First-principles data

Within HSE, Na3TaO4 (sodium orthotantalate) (P-43n) is found to have a total magnetic moment per atom of 0.00 μB per atom.

Ga4GeSb2Se (I-42m) was studied in derived from AMSET without the carriers' screening of phonons (r2SCAN's bands fitted to HSE06's, with spin-orbit coupling), and from the phonons' Boltzmann equation (r2SCAN), where its figure of merit zT at 600 K and optimal hole doping, with κl scaled from its 300 K value equals 0.378.

Within r²SCAN, Ag2ZnSnTeS3 (P1) (temperature: 300) is found to have a lattice thermal conductivity along the c axis at 300 K (BTE, r2SCAN) of 0.67 W/mK.

Within r²SCAN, TcAlSi (I4mm) is found to have an E_form of -0.67 eV/atom.

Within r2SCAN+rVV10, a (0001)-oriented LuBiTe3 surface (R3m) (remark: may be polar) is found to have a γ_surf of 0.23 J/m2.

PbGa2O4 (Ama2) was studied in HSE06 with spin-orbit coupling where it matters, over all directions, where its electron effective mass m* equals 1.15 m_0.

ScIrO4 (P2/c) (gap: HSE06, wavelength: 248, period: 100, width: 30, height: 150) was studied in Meep, on r2SCAN, where its polarization extinction ratio (PER) of the wire grid at 248 nm equals 14.2 dB and its WGP transmittance at 248 nm equals 61 %.

Within GGA-PBEsol, Hf3TiIn2C2 (P3m1) is found to have a phonon contribution to the resistivity at T = 300 K along the best-conducting axis, including spin-orbit effects of 9.09 uOhm cm, a ratio of the largest to the smallest principal resistivity with spin-orbit coupling (SOC) of 5.91, a phonon contribution to the resistivity at 77 K (Ziman formula, spin-orbit effects included) of 1.76 uOhm cm, a phonon-limited TCR at 300 K with SOC of 0.393 % per K, an electron transport lifetime τtr at 300 K (Drude model, SOC included) of 26.8 fs and a PBEsol plasma energy including spin-orbit coupling of 3.81 eV.

ordered CdTe0.25S0.75 (P-43m) was studied in a fit to the RPA's screening (on r2SCAN's bands), where its inverse range of the dielectric screening equals 1.20 Å⁻¹.

ThHfN2 (I41/amd) was studied in r²SCAN, where its E_form equals -1.60 eV/atom.

K2MgSnTe4 (I-42m) was studied in AMSET without the carriers' screening of phonons (r2SCAN's bands fitted to HSE06's, with spin-orbit coupling), where its hole mobility at 600 K (AMSET) equals 7 cm2/V·s, its (S²σ)_max for hole doping (AMSET, T = 600 K) equals 9.3 μW/(cm K²), its p-type Seebeck coefficient S (10¹⁹ cm⁻³, 600 K, AMSET) equals 469 uV/K, its peak p-type ZT at 600 K with an assumed lattice thermal conductivity equals 0.44, its AMSET hole mobility along the second-best axis at 600 K equals 7 cm2/V·s and its intrinsic hole–polar-phonon scattering rate at 600 K equals 224.1 per ps.

W5N6 (P6_3/mcm) was studied in r²SCAN, where its Λ50 at 300 K (phonon BTE, r2SCAN) equals 120.6 nm and its Γ_4ph/Γ_total of heat-carrying phonons at 300 K (r2SCAN, BTE) equals 6.3 %.

A (100)-oriented surface of Na2SiO3 (disodium metasilicate) (Cmc2_1) was studied in r²SCAN, where its γ_surf equals 0.48 J/m2.

Experimentally, NiSi2 (Fm-3m) has a resistivity of 50 μΩ cm (approximate value, silicide formed at 750 C). Within phonons alone in r2SCAN, at 300 K, NiSi2 (nickel disilicide) (Fm-3m) is found to have a r2SCAN electron mean free path at 300 K, including any spin-orbit correction of 14.0 nm and an electron-phonon resistivity ρe-ph at T = 300 K of 11.69 uOhm cm.

Within Boltzmann equation in r2SCAN+rVV10, MgCdZn2S4 (I-42m) is found to have a fraction of the phonon thermal conductivity carried by interband tunneling at 300 K (r2SCAN BTE) of 1.09 %, a κL,max/κL,min at 300 K (r2SCAN, BTE) of 1.17, a lowest directional κL at 300 K (r2SCAN, phonon BTE) of 9.64 W/mK, an average phonon broadening relative to mode frequency at 300 K from the BTE with the r2SCAN functional of 1.31 % and a direction-averaged lattice thermal conductivity κL at 300 K from dispersion-corrected r2SCAN of 10.74 W/mK.

Within r²SCAN, VS (vanadium(II) sulfide) (P6_3/mmc) is found to have a maximum local moment m_max of 2.22 Bohr magnetons, a net magnetization of 0.00 T and an energy by which FM order is favored over the best competing order of -353 meV per magnetic atom.

Experimentally, CaMnO3 (Pnma) has a bulk modulus of 195 GPa (orthorhombic perovskite, 300 K, synchrotron powder XRD in diamond anvil cell). CaMnO3 (Pnma) was studied in r2SCAN+U, where its bulk modulus B equals 194 GPa.

CaTi2N3 (Immm) was studied in anisotropic Eliashberg theory in r2SCAN, where its anisotropic Eliashberg Tc (r2SCAN, with any spin-orbit correction) equals 1.9 K.

The (101) surface of SrAu3Ga4 (P4/mmm) was studied in r²SCAN, where its γ_surf equals 0.86 J/m2.

Na2ZnS2 (Ibam) was studied in perturbation theory (r2SCAN), where its AMSET input high-frequency relative permittivity equals 4.0.

Cu2Zn3(AsO4)4 (P1) was studied in r2SCAN+U, where its bulk modulus B equals 50 GPa.

Within r2SCAN+rVV10, ScAu (Pm-3m) is found to have a ρ of 10.49 g/cc, an energy relative to the most stable decomposition products of -53 meV atom⁻¹, a cohesive energy of 4.83 eV/atom and a density of states at the Fermi energy of 0.58 per eV per atom.

Within r²SCAN, a (01-14)-oriented Zr4N surface (P-3m1) is found to have a γ_surf of 1.82 J/m2.

As measured, Li2O (Pnma) has a bulk modulus of 188 GPa (anti-cottunite). Li2O (dilithium oxide) (Pnma) was studied in r²SCAN, where its bulk modulus B equals 81 GPa.

Within r²SCAN, Ti3NbAl2C2 (P3m1) is found to have an E_form of -0.76 eV/atom.

In experiments on HfIrSi (Pnma), the superconducting temperature is 3.5 K (C37 (Co2Si type)). HfIrSi (Pnma) was studied in anisotropic Eliashberg theory in r2SCAN, where its anisotropic Eliashberg Tc (r2SCAN) equals 7.1 K.

Within r²SCAN, KAg2AsO4 (I-42m) is found to have a ρ of 5.34 g/cc, an energy relative to the most stable decomposition products of -12 meV atom⁻¹ and a cohesive energy of 3.73 eV/atom.

Within Boltzmann equation in r2SCAN, Na4SnGe2S6 (C2) is found to have a fraction of the phonon thermal conductivity carried by interband tunneling at 300 K (r2SCAN BTE) of 33.11 %, a κL,max/κL,min at 300 K (r2SCAN, BTE) of 1.66, a minimum over directions of the r2SCAN lattice thermal conductivity (LTC) at 300 K of 0.619 W/mK, an average phonon broadening relative to mode frequency at 300 K from the BTE with the r2SCAN functional of 6.15 % and a direction-averaged lattice contribution to the thermal conductivity at 300 K from Boltzmann transport theory at the r2SCAN level of 0.77 W/mK.

When Cd2PCl2 (P21/c) is measured, the volume is 23.90 Å³/atom (diffraction). Cd2PCl2 (P2_1/c) was studied in r2SCAN+rVV10, where its atomic volume equals 23.8 Å³ per atom.

Dy2NiTcO6 (P2_1/c) was studied in Boltzmann equation in r2SCAN+U (remark: without scattering by spins), where its lattice thermal conductivity anisotropy κ_max/κ_min at 300 K (r2SCAN+U, BTE) equals 1.15, its lattice thermal conductivity along the least conductive direction at 300 K (BTE, r2SCAN+U) equals 4.69 W/mK and its directionally averaged κL at 300 K (BTE, r2SCAN+U) equals 5.05 W/mK.

Within r2SCAN, from the Fermi surface, YNiGe2 (Cmcm) is found to have a mean plasma energy ħω_p of 4.50 eV.

defect chalcopyrite cobalt thiogallate was studied in r²SCAN, where its atomic volume equals 20.7 Å³ per atom.